DFT results

DFT (LDA) run on trigonal GaAl₂PAs₂ (P3m1), at a pressure of 2 GPa finished: average high-frequency dielectric constant = 10.29
DFT (LDA) run on cubic CdS (F4̄3m) (remark: doubtful) finished: average high-frequency dielectric constant = 6.889, direction-averaged n(0) = 2.625; vs experimental value: electronic permittivity = 5.27 (zincblende), refractive index = 2.5 (hawleyite, at 589 nm)
PBE+D3(BJ) run on AlN (F-43m), -1.6% biaxial strain in the (110) plane finished: average high-frequency dielectric constant = 4.542, direction-averaged n(0) = 2.131; vs experimental value: unstrained AlN (P63mc): refractive index = 2.11 (at 1550 nm, 300 K); unstrained AlN (zinc blende, F-43m): electronic permittivity = 4.2
DFT-PBEsol run on CsReS4 (I41/amd) (remark: doubtful) finished: average high-frequency dielectric constant = 5.673, direction-averaged n(0) = 2.382
DFT-r2SCAN run on zinc blende InP (remark: doubtful) finished: average high-frequency dielectric constant = 9.729, direction-averaged n(0) = 3.119; vs experimental value: electronic permittivity = 9.6 (300 K), refractive index = 3.1
DFT-PBEsol run on trigonal ordered Cd₀.₅Zn₀.₅Se (P3m1), keeping the CdZnS₂ lattice (remark: doubtful) finished: average high-frequency dielectric constant = 7.524, direction-averaged n(0) = 2.743
DFT-PBE run on ZnTe (F-43m), +3.6% biaxial strain in the (001) plane (remark: doubtful) finished: average high-frequency dielectric constant = 9.506; vs experimental value: unstrained ZnTe (cubic, F-43m): electronic permittivity = 7.3 (300 K)
DFT-PBEsol run on Cs2AgSbBr6 double perovskite (Fm-3m) finished: average high-frequency dielectric constant = 6.104, direction-averaged n(0) = 2.471, birefringence n∥ − n⊥ relative to the optic axis = 0.000
DFT-PBE run on trigonal InGaAlP₃ (P3m1), applied [0001]–[112̄0] shear of +4.5% (remark: doubtful) finished: average high-frequency dielectric constant = 10.14, direction-averaged n(0) = 3.184
DFT (LDA) run on orthorhombic TiSiO₄ (Cmmm) (remark: doubtful) finished: average high-frequency dielectric constant = 5.789, direction-averaged n(0) = 2.406
DFT-PBE run on trigonal ordered Hg₀.₂₅Zn₀.₇₅S (P3m1), +1.5% (0001) biaxial strain (remark: doubtful) finished: average high-frequency dielectric constant = 6.953, direction-averaged n(0) = 2.637
DFT-PBE run on ScInN2 (P3m1), +2.4% biaxial strain in the (0001) plane (remark: doubtful) finished: average high-frequency dielectric constant = 7.230, direction-averaged n(0) = 2.689
DFT-PBEsol run on rhombohedral CdZnSn₂O₆ (R3) (remark: doubtful) finished: average high-frequency dielectric constant = 4.931, direction-averaged n(0) = 2.220
DFT-PBE run on cubic VCoSi (F4̄3m) (remark: doubtful) finished: average high-frequency dielectric constant = 28.26
DFT-PBE run on trigonal CdHgZn₂S₄ (P3m1), at a pressure of 4 GPa (remark: doubtful) finished: average high-frequency dielectric constant = 6.952, direction-averaged n(0) = 2.637
DFT-PBEsol run on trigonal BAl₃P₂As₂ (P3m1) (remark: doubtful) finished: average high-frequency dielectric constant = 10.08, direction-averaged n(0) = 3.175